{"compound": "monoclinic Sb2PTe3", "space_group": "Cm", "system": "-0.5% uniaxial strain along [001]", "method": "rVV10", "mean atomic volume [Å³/atom]": 31.6}
{"compound": "hexagonal Sc2S", "space_group": "P6_3mc", "system": "at 1 GPa", "method": "PBEsol", "mean atomic volume [Å³/atom]": 19.7}
{"compound": "orthorhombic Rh2NiAgAl4", "space_group": "Amm2", "system": "at 10 GPa", "method": "PET-OMAD-S (machine-learned potential)", "mean atomic volume [Å³/atom]": 12.7}
{"compound": "monoclinic AsS2", "space_group": "C2/m", "method": "HSE06+D3", "mean atomic volume [Å³/atom]": 22.1}
{"compound": "NiAs-type BaO", "system": "-1% biaxial strain in the (10-10) plane", "method": "LDA", "mean atomic volume [Å³/atom]": 19.3}
{"compound": "chalcopyrite MgSiAs2", "space_group": "I-42d", "system": "-1.5% biaxial strain in the (100) plane", "method": "r²SCAN", "mean atomic volume [Å³/atom]": 23.0}
{"compound": "tetragonal ordered Mg0.5Hg0.5GeP2", "space_group": "I-4", "method": "r²SCAN", "mean atomic volume [Å³/atom]": 22.1}
{"compound": "orthorhombic ordered HfVSi0.5Ge0.5", "space_group": "Cmcm", "method": "MACE-MPA-0 (machine-learned potential)", "mean atomic volume [Å³/atom]": 16.3}
{"compound": "hexagonal Ru9Ni", "space_group": "P-6m2", "system": "-1.2% biaxial strain in the (0001) plane", "method": "PET-OMat-S (machine-learned potential)", "mean atomic volume [Å³/atom]": 13.3}
{"compound": "monoclinic LiYBr4", "space_group": "P2/m", "system": "+1% uniaxial strain along [010]", "method": "r²SCAN+D3(BJ)", "mean atomic volume [Å³/atom]": 29.2}
{"compound": "triclinic C20H16Cl4Cu4P4", "space_group": "P-1", "method": "rVV10", "mean atomic volume [Å³/atom]": 12.6}
{"compound": "Sr4Zr3TiO12", "space_group": "P4/mmm", "system": "at 2 GPa", "method": "rigid-ion Morse (force field)", "mean atomic volume [Å³/atom]": 13.7}
{"compound": "trigonal RuCoAg2Al6", "space_group": "P3m1", "method": "r²SCAN+rVV10+SOC", "mean atomic volume [Å³/atom]": 15.7}
{"compound": "monoclinic Cd2Sn2HgTe5", "space_group": "Cm", "method": "PBEsol", "mean atomic volume [Å³/atom]": 28.4}
{"compound": "tetragonal SrTiO3", "space_group": "I4/mcm", "method": "rigid-ion Morse (force field)", "remark": "doubtful", "mean atomic volume [Å³/atom]": 12.1, "experiment": "volume 11.84 Å³/atom (diffraction)"}
{"compound": "rhombohedral ZrGeO4", "space_group": "R-3m", "method": "LAK", "mean atomic volume [Å³/atom]": 10.3, "experiment": "ZrGeO4 (I41/a): volume 10.41 Å³/atom (diffraction)"}